Crystal; Symmetry; Case; Functional; ΔHf [eV per atom]; experiment
triclinic iron(III) vanadate; -; -; r²SCAN+U; -2.07; formation enthalpy = -2.0072 eV/atom (298 K)
V2CdMg2O8; Cmce, #64; -; DFT-r2SCAN; -2.56; -
SnCaRb2; P6_3/mmc, #194; -; HSE06+D3; -0.26; -
Ga3AsP3H3; P63mc; no spin; HSEsol; -0.26; -
Mo4KO6; P4/mbm, #127; -; DFT-r2SCAN; -1.94; -
HgAgBa3Sb3; P-6, #174; -; DFT-r2SCAN; -0.97; -
TaAuAg2S4; Pmn2_1, #31; -; r²SCAN+rVV10; -0.48; -
ScCuAu; Cmcm; -; BEEF-vdW; -0.49; -
rock-salt thallous bromide; -; -; DFT-r2SCAN; -0.97; TlBr (Pm-3m): formation enthalpy = -173.2 kJ/mol (298.15 K)
Al32O47; P2; -; DFT-r2SCAN; -3.25; -
CaCu4Si3; P4/mmm; -; DFT-r2SCAN; -0.25; -
A15 GaNb3; -; -; DFT-PBEsol; -0.21; -
TlPdSe2; R-3m; -; DFT-HSE06; -0.37; -
TiSb2S5; C2/m, #12; -; r²SCAN+D4; -0.69; -
ordered NaSn0.5Ge0.5Br3; R3, #146; -; r²SCAN+rVV10; -1.11; -
titanite-type AlCaSiO4F; -; -; DFT-r2SCAN; -3.44; formation enthalpy = -3.534 eV/atom (298.15 K, thermodynamic retrieval using the calorimetric entropy)
LaAsO; P2_1/m, #11; -; DFT-r2SCAN; -2.53; -
CaSb2O4; P42/mbc; -; DFT-r2SCAN; -1.97; -
Bi3RhMn; Cmmm, #65; -; r²SCAN+rVV10; -0.16; -
SnCdCs2Te4; C2/c, #15; -; r²SCAN+rVV10; -0.80; -
Cu5S2Cl3; C2; -; DFT-PBEsol; -0.36; -
ordered W0.5Mo0.5TeS; Pmc2_1, #26; -; r²SCAN+rVV10; -0.51; -
BaNaBr3; Pnma, #62; -; DFT-r2SCAN; -2.22; -
ordered Rb1.5K0.5BaCu; P3, #143; -; DFT-r2SCAN; -0.01; -